C16H20Cl2N4O4 (C2): calculated and measured properties

Volume: calculated: r2SCAN+rVV10 9.55 Å³/atom | experiment: 9.96 Å³/atom (180 K, diffraction)